Calculated properties

wurtzite gallium phosphide by DFT-PBEsol → calculated bandgap energy 1.3 eV [experiment: GaP (P63mc): band gap = 2.19 eV (nanostructure, film, 10 K, photoluminescence excitation)]
ordered In0.25Ga0.75S in No. 156 by DFT (LDA) → calculated bandgap energy 1.2 eV
fluorite-type SrCl2 in Fm-3m by HSE06@PBE → calculated bandgap energy 6.5 eV [experiment: band gap = 7.5 eV (Cl K and L2)]
AlGa2LuO6 in No. 146 by HSE06@PBE → calculated bandgap energy 5.4 eV
ordered Sn0.5Ge0.5S0.25Se0.75 in No. 6, at 3 GPa by PBEsol0 → calculated bandgap energy 1.4 eV
α-cesium lead triiodide in No. 221 by HSE06@PBE → calculated bandgap energy 1.9 eV
Ba2TiSnO6 in P4/mmm by DFT (LDA) → calculated bandgap energy 2.6 eV
wurtzite magnesium telluride, +2.4% biaxial strain in the (11-20) plane, other dimensions held by RPBE → calculated bandgap energy 2.3 eV [experiment: unstrained MgTe (β, wurtzite, P63mc): band gap = 3.49 eV (direct)]
GeO6Si2 in No. 21, +3.6% biaxial strain in the (100) plane by r2SCAN+SOC → calculated bandgap energy 4.9 eV
ordered CuGa0.5Al0.5O2 in No. 164, +1% biaxial strain in the (0001) plane by GW (G0W0 from PBE) → calculated bandgap energy 2.4 eV [experiment: unstrained CuGa0.5Al0.5O2 (alloy, R-3m): band gap = 2.84 eV (optical absorption)]
NbSi2Ti in No. 65 by WC → calculated bandgap energy 0.0 eV
sodium bromide (NaBr) in No. 225, on the lattice of NaCl by GW (G0W0 from PBE) → calculated bandgap energy 7.2 eV [experiment: unstrained NaBr (NaCl structure, Fm-3m): band gap = 7.5 eV (approximate value)]